Computed values

- AlB3N4 in P-6m2: HSE06 calculated lowest direct band-gap energy E$_{dir}$ 4.339 eV
- Na$_2$CdCrF$_7$ in Ima2: PBE+U magnetic moment 0.27 Bohr magnetons per atom
- SnGeSiN$_4$ in Pm, -1% biaxial strain parallel to (001): PBE mean atomic volume 13.2 Å3/atom
- o-HfO$_2$ in Pca2$_1$, +0.75% biaxial strain parallel to (001): CHGNet 0.3.0 (machine-learned potential) mean atomic volume 11.4 Å3/atom [lab value: unstrained HfO2 (P21/c): volume 11.53 Å³/atom (diffraction)]
- Sn$_4$PbGeTe$_6$ in C2/m: r2SCAN mean atomic volume 31.8 Å3/atom
- Sc2AlGa3P6 in Cm, at 1.5 GPa: r2SCAN mean atomic volume 18.2 Å3/atom
- Mg$_2$HfSiO$_6$ in R3, ε_[0001] = -1.2%, uniaxial: PET-OMat-S (machine-learned potential) elastic strain energy 0.900 meV per atom, tension-positive uniaxial stress -2.327 GPa
- NbMoO$_5$ in Amm2, -2.25% biaxial strain parallel to (001): PBEsol a-axis lattice constant 3.710 Å, lattice parameter b 3.747 Å, lattice parameter c 13.15 Å, density 4.885 g/cc, mean nearest-neighbor separation 1.867 Å, min. Nb–1NN distance 1.799 Å
- Tl$_2$Y$_2$S$_3$O in Pm, in the unit cell of K$_2$Y$_2$S$_3$O: PBEsol electron effective mass m* 0.66 m₀
- InN: HSE06 calculated E$_g$ 0.51 eV [lab value: band gap 0.7 eV (300 K, direct)]
- LaScB$_2$O$_6$ in R-3, ε_[11-20] = +1.5%, uniaxial: r2SCAN lattice parameter c 16.41 Å, density 4.215 g/cc, mean nearest-neighbor separation 1.561 Å, min. Sc–1NN distance 2.106 Å, distance from scandium to the furthest atom in its first coordination sphere 2.125 Å, average strain perpendicular to the loading direction -0.594 %
- BiFeO$_3$ in Pm-3m: revPBE near-Fermi-level density of states (DOS, window half-width ≈ 0.2 eV) 0.489 states/eV per atom, DOS spin polarization near E$_F$ -57.66 %, maximum atom-resolved spin moment 2.557 μ_B [lab value: BiFeO3 (R3c): ordered moment 3.9 μB (for Fe, give or take 0.2, including the spin that spreads onto neighbouring oxygen, at 5 K, by inelastic neutron scattering, on a single crystal)]
- HgAgO in F-43m: SevenNet-0 (machine-learned potential) mean atomic volume 17.0 Å3/atom
- MnCoNi$_6$ in P4/mmm, +1.6% biaxial strain parallel to (001): LDA near-Fermi-level density of states (DOS, window half-width ≈ 0.2 eV) 1.296 states/eV per atom, DOS spin polarization near E$_F$ -56.28 %, maximum atom-resolved spin moment 3.209 μ_B
- Ti$_3$MoN$_2$ in Imm2, ε_[001] = +1.5%, uniaxial: r2SCAN near-Fermi-level density of states (DOS, window half-width ≈ 0.2 eV) 0.675 states/eV per atom, elastic strain energy 1.593 meV per atom, tension-positive uniaxial stress 2.887 GPa
- Ga$_4$Te$_2$SeS, atomically thin sheet, uniaxial strain ε$_{xx}$ = +1%, x ∥ shortest lattice vector: PBEsol calculated E$_g$ 1.45 eV
- orthorhombic SrSnO3 in Pnma: PBEsol relative energy vs. the Pm-3m polymorph -44.56 meV per atom
- Mn$_2$FeCo in Pmm2: PBE (remark: doubtful) heat of formation 0.07 eV per atom
- pyrite-type NiS2 in Pa-3, -1% biaxial strain in the (001) plane: PBEsol density 4.888 g/cc, mean nearest-neighbor separation 2.152 Å, min. Ni–1NN distance 2.295 Å, distance from nickel to the furthest atom in its first coordination sphere 2.348 Å, out-of-plane strain normal to (001) 1.227 % [lab value: unstrained NiS2 (Pa-3): density 4.39 g/cm³]
- MgZn$_3$O$_4$ in P3m1, -2.25% biaxial strain parallel to (10-10): rigid-ion Morse (force field) mean atomic volume 11.5 Å3/atom
- Fe$_3$Cu$_3$Sn$_2$ in P-6m2: PBE density 8.644 g/cc, mean nearest-neighbor separation 2.581 Å, a-axis lattice constant 5.465 Å, lattice parameter c 4.423 Å, average distance from the Fe site to its 12 nearest neighbors 2.715 Å
- aluminium chloride in C2/m, #12, -2% biaxial strain in the (001) plane: PBE+D3(BJ) elastic strain energy 6.324 meV per atom, mean in-plane normal stress in the tension-positive convention -2.105 GPa
- SiSn in P63mc: optB88-vdW mean atomic volume 27.8 Å3/atom
- Ga$_5$P$_4$As in Cm: WC (remark: doubtful: it includes the strain energy of another functional's geometry) heat of formation -0.37 eV per atom